Computed values

caesium tetrachloromercurate (Cs2HgCl4) (Pnma) | revPBE+D3 | volume 37.5 Å³ per atom; vs experiment: volume 35.76 Å³/atom (295 K, diffraction)
rock-salt lithium fluoride | r²SCAN, at 300 K with vibrations | volume 8.3 Å³ per atom; vs experiment: volume 8.17 Å³/atom (diffraction)
layered perovskite distrontium titanate | r²SCANh | volume 13.5 Å³ per atom; vs experiment: volume 13.58 Å³/atom (diffraction)
In3Pd2 (P-3m1) | HSE06+D3 | volume 19.0 Å³ per atom
CsLu7S11 (Cmce) | GGA-PBEsol | volume 24.4 Å³ per atom; vs experiment: volume 25.13 Å³/atom (293 K, diffraction)
γ-lithium aluminium oxide | AM05 | volume 10.6 Å³ per atom; vs experiment: volume 10.52 Å³/atom (diffraction)
Ba2GaSe4 (P2_1/c) | vdW-DF3-opt2 | volume 30.1 Å³ per atom
wulfenite (lead molybdenum oxide) | GGA-PBE | volume 15.6 Å³ per atom; vs experiment: volume 14.90 Å³/atom (diffraction)